rhombohedral BaTiO3 (R3m), +3% biaxial strain in the (0001) plane by WC → strain energy per atom 21.59 meV atom⁻¹, mean in-plane stress (negative in compression) 8.339 GPa
Ag$_2$TaNbO$_6$ (R$\bar{3}$) by PBE (remark: doubtful: it includes the strain energy of another functional's geometry) → E$_f$ -1.93 eV per atom
In$_4$P$_2$AsSb (R3m) by GFN1-xTB (tight binding) → cell volume per atom 28.6 Å3/atom
Pb$_3$ZrTi$_2$O$_9$ (Pm) by HSE06 → theoretical min. direct gap 3.526 eV
ZrSiGe$_2$ (P3m1) by PET-OMat-S (machine-learned potential) → modulus of rigidity (Hill average) 18.14 GPa, VRH Young's modulus 50.43 GPa, stiffness matrix element C11 73.82 GPa, stiffness matrix element C12 64.36 GPa, stiffness matrix element C13 75.67 GPa, stiffness matrix element C33 181.8 GPa
Ru4Ge3C (R3), +1.5% uniaxial strain along [0001] by PBE → mean transverse normal strain -0.325 %
HfSiO4 (I-4m2) by PBE → cell volume per atom 11.5 Å3/atom; vs measured: HfSiO4 (I41/amd): volume 10.73 Å³/atom (diffraction)
La$_2$AgZnSb$_4$ (P$\bar{4}$m2), -2% biaxial strain in the (001) plane by RPBE → electronic DOS in a window of about ±0.2 eV centered on the Fermi energy 0.220 states/eV per atom, strain energy per atom 7.091 meV atom⁻¹, mean in-plane stress (negative in compression) -2.075 GPa
Laves phase KBi$_2$, +1.2% biaxial strain in the (001) plane by revPBE (remark: doubtful) → electronic DOS in a window of about ±0.2 eV centered on the Fermi energy 0.611 states/eV per atom
In2GaAlN4 (Pc), -1.6% biaxial strain in the (001) plane by PBEsol → cell volume per atom 12.7 Å3/atom
ScPb$_2$TaO$_6$ (Pmm2), -1% uniaxial strain along [100] by r²SCAN → theoretical band gap 2.95 eV
ScAlO3 (I4/mcm) by PBE → cell volume per atom 9.6 Å3/atom; vs measured: ScAlO3 (Pnma): volume 9.30 Å³/atom (diffraction)
zirconium nitride (P6$_3$/mmc) by PBEsol (remark: doubtful) → mean magnitude of the group velocity on the Fermi surface 4.666 10⁵ m/s
BaCuZrO$_4$ (I4mm), at 4 GPa by PBE → cell volume per atom 13.4 Å3/atom
MoVS$_4$ (P$\bar{6}$m2), +1% uniaxial strain along [1-100] by rev-vdW-DF2 → mean transverse normal strain -0.199 %
CdZnO2 (P3m1) by PBEsol → length of lattice vector a 3.373 Å, cell parameter along the c axis 5.630 Å, theoretical density 6.279 g/cm^3, average nearest-neighbour interatomic distance 2.016 Å